Formula; Space group; System; lab value; Method; Remark; Result
InGaN2; Pmn21; -; -; PBE; -; average volume per atom 13.8 Å³ per atom
ZrTaCoSi2; I-4m2; -2% biaxial strain in the (001) plane; -; PBE; -; net magnetization 0.34 μB per atom
O₉Pb₃Ti₂Zr; No. 99; (001) plane strained biaxially by +1.5%; -; PBE; -; average volume per atom 14.1 Å³ per atom
As₂BaNi₂O₈; No. 148; -; volume = 12.82 Å³/atom (diffraction); PBE+U; -; average volume per atom 13.4 Å³ per atom
HfSSe; -; nanosheet; -; HSE06@PBE; -; valence band maximum below the vacuum level 6.12 eV
CdO₆Si₂Zn; No. 8; (010) plane strained biaxially by -0.75%; -; PBEsol; -; calculated energy gap 1.51 eV
Zn2SSe; P3m1; +2% biaxial strain in the (0001) plane, other dimensions held; -; Stillinger-Weber (force field); -; "elastic strain energy 9.295 meV atom⁻¹; average in-plane normal stress (+ tensile, − compressive) 3.413 GPa"
As₂In₅P₃; No. 8; -; -; GFN1-xTB (tight binding); -; average volume per atom 27.1 Å³ per atom
cubic perovskite lead metastannate; -; -; PbSnO3 (Fd-3m): band gap = 2.8 eV (powder, UV-vis diffuse reflectance); HSE06@PBE; -; calculated energy gap 3.09 eV
Ni₂PtRuSi₄Zr₂; No. 21; -; -; PBE; -; mean density of states in a window of roughly ±0.2 eV centred on EF 0.500 states/eV per atom
Ba₃O₉Ti₂Zr; No. 99; -; -; PBEsol; -; formation enthalpy -3.26 eV per atom
NbO₆Pb₂Zr; No. 123; input space group Pmmm, No. 47; -; r2SCAN; -; "mean density of states in a window of roughly ±0.2 eV centred on EF 0.366 states/eV per atom; ΔE (vs. P4/mmm phase) 0.00 meV atom⁻¹"
chalcopyrite silver aluminium selenide; No. 122; (110) plane strained biaxially by -3%; unstrained AgAlSe2 (I-42d): volume = 23.83 Å³/atom (diffraction); PBE; -; average volume per atom 24.5 Å³ per atom
L21 Fe₂MnSi; -; -2.4% uniaxial strain parallel to [111]; unstrained Fe2MnSi (Fm-3m): volume = 10.92 Å³/atom (diffraction); MACE-MPA-0 (machine-learned potential); -; average volume per atom 10.7 Å³ per atom
Hf₂S₂Se₄Zr; -; nanosheet; -; r2SCAN; -; calculated energy gap 1.13 eV
Mg3CdZn4O8; Pm; -; -; r2SCAN; -; "minimum distance from Cd to its nearest neighbors 2.163 Å; largest Cd–ligand distance in the first coordination shell 2.239 Å"
α-LiGaO2; R-3m; -; LiGaO2 (Pna21): volume = 10.75 Å³/atom (diffraction); LDA; -; average volume per atom 8.7 Å³ per atom
rubidium fluorosilicate (Rb₂SiF₆); No. 225; under uniaxial strain of +1% in the [111] direction, other dimensions fixed; -; PBEsol; -; static dielectric constant 5.6
ScMoGa2; Pmm2; -1% biaxial strain in the (001) plane; -; PBEsol; -; average volume per atom 16.6 Å³ per atom
HfZrSnSe6; -; sheet; -; WC; doubtful: the gap is so narrow that the bands may be crossed or inverted; calculated smallest direct gap 0.484 eV
CoMo₂; No. 225; at 4 GPa; -; AM05; -; average volume per atom 14.8 Å³ per atom
STeW; No. 186; -; -; PBE+D3(BJ); -; calculated smallest direct gap 1.472 eV
NiAs-type manganese selenide; No. 194; (0001) plane strained biaxially by +1%; -; PBE; -; lowest Γ-point phonon frequency excluding acoustic modes (imaginary reported as negative) 78.02 cm⁻¹
Br₄Cd₃F₂; No. 139; -; -; LDA; doubtful; mh* (harmonic average over directions) 1.344 m0